We ran PET-OMat-S (machine-learned potential) on HfZrSe<sub>4</sub> (No. 119) (ε<sub>biax</sub> = +1.5% in the (001) plane) and found that its cell volume per atom is 27.6 Å^3/atom.
We ran SevenNet-0 (machine-learned potential) on RuRhAgAl (F-43m) and found that its cell volume per atom is 15.0 Å^3/atom.
We ran optB88-vdW on WMoSe<sub>4</sub> (No. 187) (ε<sub>biax</sub> = +2.25% in the (0001) plane) and found that its cell volume per atom is 21.8 Å^3/atom.
We ran DFT (PBEsol) on AuPd<sub>3</sub>Sn<sub>4</sub> (No. 12) and found that its cell volume per atom is 20.6 Å^3/atom.
When PZT 60/40 (No. 160) (ε<sub>biax</sub> = +2.4% in the (0001) plane) is calculated with MACE-MPA-0 (machine-learned potential), the cell volume per atom is 14.9 Å^3/atom.
We ran PET-OMAD-S+D3(BJ) (machine-learned potential) on CaMgNH (I41md) (+0.75% biaxial strain in the (100) plane) and found that its cell volume per atom is 12.7 Å^3/atom.
When Au<sub>3</sub>Cd<sub>2</sub> (No. 12) is calculated with DFT (PBEsol), the cell volume per atom is 17.9 Å^3/atom.
We ran PET-OMat-S (machine-learned potential) on Ba<sub>2</sub>CrNiO<sub>6</sub> (No. 123) (remark: doubtful: it relaxed to a cell whose proportions differ from the given one's by over 8%) and found that its cell volume per atom is 13.1 Å^3/atom.
When Ge<sub>2</sub>AlTaO<sub>6</sub> (No. 225) is calculated with MACE-MPA-0 (machine-learned potential), the cell volume per atom is 11.6 Å^3/atom.
Experimentally, LaMnO3 (Pnma) has a volume of 12.24 Å³/atom (298 K, diffraction). We ran DFT (PBE) on lanthanum manganite (No. 221) and found that its cell volume per atom is 11.9 Å^3/atom.
We ran DFT (PBEsol) on SnCdZn<sub>2</sub>O<sub>4</sub> (No. 6) and found that its cell volume per atom is 13.8 Å^3/atom.
Experiment gives Fe (Im-3m) a volume of 11.64 Å³/atom (10 K, diffraction). When bcc iron is calculated with DFT-LDA, the cell volume per atom is 10.4 Å^3/atom.